Computed values

BaPbZr2O6 [#25], under biaxial strain of +3% in the (001) plane by PW91 (remark: doubtful) -> effective mass of electrons 1.01 m0
TiSiC2 [P63mc] by PBE -> unit-cell edge length a 3.193 Å, c lattice constant 10.72 Å, density ρ 3.507 g cm⁻³, mean NN distance 1.940 Å
baddeleyite (zirconia), under biaxial strain of -1% in the (001) plane by rigid-ion Morse (force field) -> average volume per atom 12 A^3/atom [observed: unstrained ZrO2 (P21/c): volume = 11.70 Å³/atom (diffraction)]
cubic sodium tantalate, at 8 GPa by PBE (remark: doubtful) -> effective mass of electrons 0.40 m0
Na2LiCo3O6 [C2/m], +1.5% biaxial strain in the (001) plane by PBE -> strain-induced change in total energy 2.889 meV/atom, average of the two in-plane principal stresses (tension taken as positive) 3.509 GPa
Mg2SnSiO6 [#8] by AM05 (remark: without LO-TO splitting) -> highest Γ-point phonon frequency 931 cm^-1
Co2Cu [#140] by PET-OMat-S (machine-learned potential) -> lowest ω_opt(Γ) (< 0 if imaginary) -43.34 cm^-1
MnPbS2 [#12] by PBE -> hole effective mass m_h* harmonically averaged over directions 0.318 m0, maximum atom-resolved spin moment 4.261 μB
BaCa2F6 [#164], P3m1-type order, 33% pairs of dissimilar atoms by PET-MAD-S 1.6+D3(BJ) (machine-learned potential) -> average volume per atom 15 A^3/atom
orthorhombic perovskite barium titanate by PBEsol -> largest Ba–ligand distance in the first coordination shell 2.919 Å
BiAl3O6 [#146] by MACE-MPA-0 (machine-learned potential) -> G_Hill 83.53 GPa, isotropic Young's modulus in the Voigt–Reuss–Hill (VRH) scheme 215.5 GPa, single-crystal elastic constant C11 320.0 GPa, single-crystal elastic constant C12 132.9 GPa, single-crystal elastic constant C13 84.98 GPa, single-crystal elastic constant C33 298.9 GPa
Zr3Ge3N8 [R3], on the lattice of Zr3Si3N8 by r2SCAN -> mean NN distance 1.885 Å, Ge-site bond length averaged over the 4 nearest neighbours 1.853 Å